Simulation summary

- AlB2PAs2 [No. 44]: r²SCAN a-axis length 3.520 angstrom, b-axis length 10.56 angstrom, c-axis length 5.096 angstrom, theoretical density 4.024 g/cm3, average distance from each atom to its closest neighbor 2.075 angstrom, smallest first-neighbour distance of aluminum 2.308 angstrom
- Al2BAs3 [No. 44], (100) plane strained biaxially by -0.5%: GGA-PBEsol a-axis length 3.761 angstrom, b-axis length 11.34 angstrom, c-axis length 5.432 angstrom, theoretical density 4.149 g/cm3, average distance from each atom to its closest neighbor 2.207 angstrom, smallest first-neighbour distance of aluminum 2.418 angstrom
- BaZnOTe [No. 156]: r²SCAN a-axis length 4.334 angstrom, c-axis length 6.319 angstrom, theoretical density 5.595 g/cm3, average distance from each atom to its closest neighbor 2.265 angstrom
- KCaScF6 [No. 174]: r²SCAN a-axis length 6.138 angstrom, c-axis length 3.364 angstrom, theoretical density 3.603 g/cm3, average distance from each atom to its closest neighbor 2.240 angstrom
- MgHgTe2 [No. 115]: HSE a-axis length 4.622 angstrom, c-axis length 6.464 angstrom, theoretical density 5.773 g/cm3, average distance from each atom to its closest neighbor 2.809 angstrom, mean separation ⟨d⟩ between tellurium and its 4 closest neighbors 2.820 angstrom
- Sr2SnPbSi [No. 6]: r²SCAN a-axis length 4.174 angstrom, b-axis length 4.756 angstrom, c-axis length 8.151 angstrom, theoretical density 5.614 g/cm3, average distance from each atom to its closest neighbor 2.967 angstrom, lattice angle β of the conventional cell 104.6 °
- LaMn2Ge2N [Cmmm], +1% biaxial strain in the (001) plane: GGA-PBEsol a-axis length 5.703 angstrom, b-axis length 5.712 angstrom, c-axis length 5.481 angstrom, theoretical density 7.590 g/cm3, average distance from each atom to its closest neighbor 2.298 angstrom, smallest first-neighbour distance of lanthanum 2.740 angstrom
- ZrTiSi [I4/mmm]: r²SCAN a-axis length 3.778 angstrom, c-axis length 14.76 angstrom, theoretical density 5.271 g/cm3, average distance from each atom to its closest neighbor 2.710 angstrom
- YPtAuAg [No. 119], -0.5% uniaxial deformation along [001]: r²SCAN a-axis length 4.235 angstrom, c-axis length 8.374 angstrom, theoretical density 13.02 g/cm3, average distance from each atom to its closest neighbor 2.978 angstrom, smallest first-neighbour distance of silver 2.978 angstrom, longest Ag–neighbour distance in the first coordination sphere 2.994 angstrom
- ScSnSbTe4 [R3m]: r2SCAN+rVV10 a-axis length 4.271 angstrom, c-axis length 41.73 angstrom, theoretical density 6.014 g/cm3, average distance from each atom to its closest neighbor 2.978 angstrom, smallest first-neighbour distance of scandium 2.883 angstrom, longest Sc–neighbour distance in the first coordination sphere 3.038 angstrom
- A15 Nb3Ir: GGA-PBEsol a-axis length 5.107 angstrom, theoretical density 11.74 g/cm3, average distance from each atom to its closest neighbor 2.629 angstrom, mean separation ⟨d⟩ between iridium and its 12 closest neighbors 2.855 angstrom [measured: a = 5.135 Å (experimental value quoted from ICSD 640833), density = 11.52 g/cm³]
- Ta2CN [No. 156]: r²SCAN a-axis length 3.251 angstrom, c-axis length 5.886 angstrom, theoretical density 11.95 g/cm3, average distance from each atom to its closest neighbor 2.036 angstrom, smallest first-neighbour distance of nitrogen 2.034 angstrom, longest N–neighbour distance in the first coordination sphere 2.096 angstrom